Ge3Ga2Te6 [R3m], +2% biaxial strain in the (0001) plane | rev-vdW-DF2 | a-axis lattice constant: 4.194 Å | lattice constant c: 60.08 Å | density: 6.112 g/cm3 | avg. NN distance rNN: 2.844 Å | shortest center-to-vertex distance in the Te coordination polyhedron: 2.821 Å | maximum distance from Te to its first-shell neighbors: 3.007 Å
Sr₂NbPbO₆ [P4/mmm], at 12 GPa | GGA-PBEsol | a-axis lattice constant: 5.830 Å | lattice constant c: 4.065 Å | density: 6.867 g/cm3 | avg. NN distance rNN: 2.145 Å | average Pb-site bond length (6 nearest neighbors): 2.152 Å
Pd₂As [Cmc2₁] | r²SCAN | a-axis lattice constant: 3.405 Å | cell length b: 16.88 Å | lattice constant c: 6.566 Å | density: 10.13 g/cm3 | avg. NN distance rNN: 2.504 Å | shortest center-to-vertex distance in the As coordination polyhedron: 2.480 Å [experimental value: a = 3.245, b = 16.844, c = 6.576 Å (diffraction, on the paper's own axes); Pd2As (palladoarsenide, P2/m): density 10.42 g/cm³ (calculated from X-ray cell)]
ordered Ta₀.₂₅Nb₀.₇₅O₂ [Cmmm], +2% biaxial strain in the (001) plane | GGA-PBEsol | a-axis lattice constant: 7.090 Å | cell length b: 7.101 Å | lattice constant c: 5.681 Å | density: 6.824 g/cm3 | avg. NN distance rNN: 2.040 Å | shortest center-to-vertex distance in the O coordination polyhedron: 2.032 Å
K₆TaNbSe₁₆ [C2], -2% biaxial strain in the (001) plane | GGA-PBE | a-axis lattice constant: 13.15 Å | cell length b: 8.421 Å | lattice constant c: 13.72 Å | density: 3.931 g/cm3 | avg. NN distance rNN: 2.640 Å | shortest center-to-vertex distance in the Nb coordination polyhedron: 2.666 Å
NiSnNb₂O₈ [C2/m], -0.5% biaxial strain in the (001) plane | GGA-PBE | a-axis lattice constant: 8.856 Å | cell length b: 5.892 Å | lattice constant c: 6.414 Å | density: 4.875 g/cm3 | avg. NN distance rNN: 1.880 Å | shortest center-to-vertex distance in the O coordination polyhedron: 1.777 Å
cubic titanium hydride | GGA-PBE | a-axis lattice constant: 4.423 Å | density: 3.830 g/cm3 | avg. NN distance rNN: 1.915 Å [experimental value: a = 4.447 Å (fcc, made under electron beam, 0.4 Mrad/s, X-ray diffraction), density 3.752 g/cm³ (fcc)]
ordered Hf₀.₂₅Zr₀.₇₅O₂ [P-4m2], -2% uniaxial strain along [001] | GGA-PBE | a-axis lattice constant: 3.624 Å | lattice constant c: 10.33 Å | density: 7.099 g/cm3 | avg. NN distance rNN: 2.084 Å | shortest center-to-vertex distance in the O coordination polyhedron: 2.081 Å | maximum distance from O to its first-shell neighbors: 2.087 Å
Zr₃Ge₃N₈ [R3] | r²SCAN | a-axis lattice constant: 9.501 Å | lattice constant c: 6.875 Å | density: 5.595 g/cm3 | avg. NN distance rNN: 1.892 Å | shortest center-to-vertex distance in the Zr coordination polyhedron: 2.008 Å | maximum distance from Zr to its first-shell neighbors: 2.204 Å
ScGe₂SbTe₅ [P3m1], at 2 GPa | rev-vdW-DF2 | a-axis lattice constant: 4.157 Å | lattice constant c: 16.82 Å | density: 6.268 g/cm3 | avg. NN distance rNN: 2.902 Å | shortest center-to-vertex distance in the Te coordination polyhedron: 2.867 Å | maximum distance from Te to its first-shell neighbors: 3.225 Å
Al2Ge4O11 [P-1], +0.5% uniaxial strain along [010] | r2SCAN+D3(BJ) | a-axis lattice constant: 5.274 Å | cell length b: 5.326 Å | lattice constant c: 9.435 Å | density: 3.774 g/cm3 | avg. NN distance rNN: 1.737 Å | shortest center-to-vertex distance in the O coordination polyhedron: 1.689 Å
K₃NaTe₂O₆ [P-3], -1.2% biaxial strain in the (0001) plane | GGA-PBEsol | a-axis lattice constant: 6.024 Å | lattice constant c: 6.736 Å | density: 3.855 g/cm3 | avg. NN distance rNN: 2.128 Å | shortest center-to-vertex distance in the Te coordination polyhedron: 1.868 Å | maximum distance from Te to its first-shell neighbors: 1.868 Å
zinc pyroarsenate [C2/m], -1% uniaxial strain along [010] | r²SCAN | a-axis lattice constant: 6.671 Å | cell length b: 8.397 Å | lattice constant c: 4.826 Å | density: 4.977 g/cm3 | avg. NN distance rNN: 1.748 Å | shortest center-to-vertex distance in the O coordination polyhedron: 1.683 Å
ordered Sc₀.₈Al₀.₂N [R-3m], -1% uniaxial strain along [11-20] | GGA-PBE | a-axis lattice constant: 3.141 Å | lattice constant c: 38.38 Å | density: 4.233 g/cm3 | avg. NN distance rNN: 2.198 Å | shortest center-to-vertex distance in the Al coordination polyhedron: 2.120 Å | maximum distance from Al to its first-shell neighbors: 2.159 Å
Pt3Al7 [Im-3m] | DFT-LDA | a-axis lattice constant: 8.682 Å | density: 7.857 g/cm3 | avg. NN distance rNN: 2.537 Å
TaZn2 [Cmmm], -0.8% uniaxial strain along [001] | GGA-PBEsol | a-axis lattice constant: 3.765 Å | cell length b: 12.12 Å | lattice constant c: 3.935 Å | density: 11.53 g/cm3 | avg. NN distance rNN: 2.723 Å | shortest center-to-vertex distance in the Ta coordination polyhedron: 2.724 Å
Tb5Co2Pb [I4/mcm] | GGA-PBE | a-axis lattice constant: 7.649 Å | lattice constant c: 13.70 Å
aluminum thiophosphate [P-42c], +1% biaxial strain in the (001) plane | PBE+D3(BJ) | a-axis lattice constant: 5.747 Å | lattice constant c: 8.549 Å | density: 2.190 g/cm3 | avg. NN distance rNN: 2.107 Å | shortest center-to-vertex distance in the P coordination polyhedron: 2.074 Å | maximum distance from P to its first-shell neighbors: 2.074 Å
Pt₂TaSi [Pmc2₁], -0.75% uniaxial strain along [001] | GGA-PBE | a-axis lattice constant: 4.499 Å | cell length b: 5.075 Å | lattice constant c: 5.565 Å | density: 15.66 g/cm3 | avg. NN distance rNN: 2.535 Å | shortest center-to-vertex distance in the Pt coordination polyhedron: 2.460 Å
Re2RuPtSi2 [Pmn21], +0.8% biaxial strain in the (010) plane | GGA-PBEsol | a-axis lattice constant: 3.973 Å | cell length b: 5.790 Å | lattice constant c: 7.146 Å | density: 14.64 g/cm3 | avg. NN distance rNN: 2.368 Å | shortest center-to-vertex distance in the Re coordination polyhedron: 2.426 Å
orthorhombic tungsten diphosphide, +1% uniaxial strain along [010] | GGA-PBE | a-axis lattice constant: 3.181 Å | cell length b: 11.33 Å | lattice constant c: 4.989 Å | density: 9.081 g/cm3 | avg. NN distance rNN: 2.284 Å | shortest center-to-vertex distance in the P coordination polyhedron: 2.174 Å [experimental value: WP2 (Cmc21): a = 3.165, b = 11.16, c = 4.973 Å (diffraction, on the paper's own axes); unstrained WP2 (MoP2 type, Cmc21): density 9.17 g/cm³]
TaNbN2 [P321] | GGA-PBEsol | a-axis lattice constant: 5.183 Å | lattice constant c: 5.786 Å | density: 11.17 g/cm3 | avg. NN distance rNN: 2.074 Å
Sc₆InN₇ [R-3m], +1.5% biaxial strain in the (0001) plane | GGA-PBEsol | a-axis lattice constant: 3.236 Å | lattice constant c: 53.95 Å | density: 4.914 g/cm3 | avg. NN distance rNN: 2.259 Å | shortest center-to-vertex distance in the Sc coordination polyhedron: 2.236 Å | maximum distance from Sc to its first-shell neighbors: 2.267 Å
arsenic triiodide [R-3], -1% uniaxial strain along [1-100] | r2SCAN+D3(BJ) | a-axis lattice constant: 7.142 Å | lattice constant c: 20.67 Å | density: 4.941 g/cm3 | avg. NN distance rNN: 2.673 Å | shortest center-to-vertex distance in the As coordination polyhedron: 2.672 Å | maximum distance from As to its first-shell neighbors: 3.198 Å [experimental value: unstrained AsI3 (BiI3 type, R-3): a = 7.208 Å; unstrained AsI3 (D0_5, trigonal, R-3): density 4.702 g/cm³]